Computed values

Task: estimate the r²SCAN result for a (131)-oriented surface of Pr₂Pt₃ (space group Cmce, no. 64).
Answer: WF 3.31 eV

Q: What does r2SCAN+rVV10 give for NOF (space group P212121)?
A: The V/N is 13.4 Å³/atom.

Task: estimate the r2SCAN+rVV10 result for ZrSnS₃ (space group Pnma, no. 62).
Answer: K_0 33 GPa

Task: estimate the r²SCAN result for a (11-20)-oriented surface of YRh₅ (space group P6/mmm, no. 191).
Answer: WF 4.28 eV

Task: estimate the a hybrid's calculation of manganese's light (HSE06 ΔSCF on r2SCAN+U's structure, scaled to measurement) result for Mg₄ZnSe₅ (space group Cmc2₁, no. 36) (ion: Mn2+).
Answer: photon energy of Mn(II) emission 2.218 eV

Task: estimate the r²SCAN result for a dilute Cu solute in Fe5Co4Ge (space group C2/m).
Answer: copper heat of solution 0.55 eV, ΔH_sol(Cu) at saturation 0.55 eV, ΔV per Cu atom 2.2 Å^3 and enthalpy of solution at saturation relative to that from the pure element 0.00 eV

Q: What does r²SCAN give for Y₆Bi₁₇NiO₃₆ (space group P1, no. 1)?
A: The maximum local magnetic moment is 1.89 μ_B.

Q: What does PET-MAD, on structures that it relaxed and DFT didn't give for a (115)-oriented surface of Th₄Pd₁₅Zn (space group P4/mmm, no. 123) (remark: on (115), with the saddle 0.21 eV below the gas)?
A: The MLIP activation barrier E_a for H₂ dissociation from the gas phase at MLIP-optimized geometries is 0.00 eV.

Task: estimate the a hydrogen-like model (on r2SCAN's band mass) result for Mo on Cu's site in Cu2HgGeTeS3 (space group Cm) (remark: a hydrogen-like estimate).
Answer: donor ionization energy 0.01 eV

Q: What does the study of a defect (r2SCAN+rVV10, against HSE06's band edges, with one trapped carrier's self-interaction removed) give for Pb on Bi's site in Ba3ScBi3 (space group Cmce)?
A: The defect formation energy at mid-gap under the most favorable growth conditions is 0.69 eV and the mid-gap defect formation energy minimised over sites and allowed chemical potentials is 0.69 eV.

Task: estimate the r²SCAN result for La₃Ac (space group I4/mmm, no. 139).
Answer: E_f 0.02 eV per atom

Task: estimate the r²SCAN result for Mn₅Cd₂Si (space group I4/mmm, no. 139).
Answer: V/N 15.6 Å³/atom

Q: What does r2SCAN+rVV10 give for CaMg₄Zn₂ (space group P4₂/mnm, no. 136)?
A: The modulus of rigidity (G) is 21 GPa and the Young's modulus is 54 GPa.

Q: What does GGA-PBEsol give for a (100)-oriented surface of Y₄GeSe₃ (space group I4/mmm, no. 139)?
A: The WF is 3.00 eV.

Q: What does r²SCAN give for ZrTaC₂ (space group R-3m, no. 166)?
A: The weighted surface energy of the Wulff shape is 1.67 J m⁻², the surface area fraction of the dominant form on the equilibrium crystal shape is 100 %, the degree of flatness of the equilibrium particle shape is 1, the elongation of the Wulff shape is 1.01, the sphericity of the equilibrium crystal shape is 0.81 and the energy of formation for a particle 5 nanometres in size is -0.712 eV per atom.

Task: estimate the HSE result for Ba17PbCr12S36 (space group C2).
Answer: E_f -1.67 eV per atom

Task: estimate the r²SCAN result for Bi₂MoO₆ (space group Pca2₁, no. 29).
Answer: ρ 8.07 g/cm³, energy above the convex hull of competing phases -18 meV/atom and atomisation energy per atom 4.77 eV per atom
As measured, it has a density of 8.26 g/cm³ (γ, koechlinite, pycnometry).

Task: estimate the r2SCAN+rVV10 result for LaRuGa₃ (space group Pm-3m, no. 221).
Answer: ρ 7.94 g/cm³, energy above the convex hull of competing phases 66 meV/atom, atomisation energy per atom 4.58 eV per atom and density of states at the Fermi energy 0.48 per eV per atom

Q: What does the study of a defect (r2SCAN, against HSE06's band edges) give for an interstitial H atom (Hᵢ) in Be₂SnSiP₄ (space group I-4, no. 82)?
A: The defect formation energy at mid-gap under the most favorable growth conditions is 1.74 eV.

Q: What does the study of a defect (r2SCAN+rVV10, against HSE06's band edges) give for Ge on Sb's site in In4Sb3As (space group P-43m)?
A: The defect formation energy at mid-gap under the most favorable growth conditions is 0.44 eV.

Q: What does r2SCAN+rVV10 give for AgGe₂Te₃ (space group Immm, no. 71)?
A: The K_0 is 61 GPa.

Task: estimate the r2SCAN+rVV10 result for K2Pd3S4 (space group Fddd).
Answer: total magnetic moment per atom 0.00 μB/atom

Task: estimate the derived from r2SCAN, and from the RPA on the lowest face (on RPBE's orbitals, with r2SCAN's relaxation) result for half-Heusler ZrIrAs (space group F-43m, no. 216).
Answer: K_Ic (Griffith, RPA) 0.802 MPa √m

Q: What does rev-vdW-DF2 give for BiInSe3 (space group Cmc21)?
A: The ρ is 6.62 g/cm³ and the energy above the convex hull of competing phases is 22 meV/atom.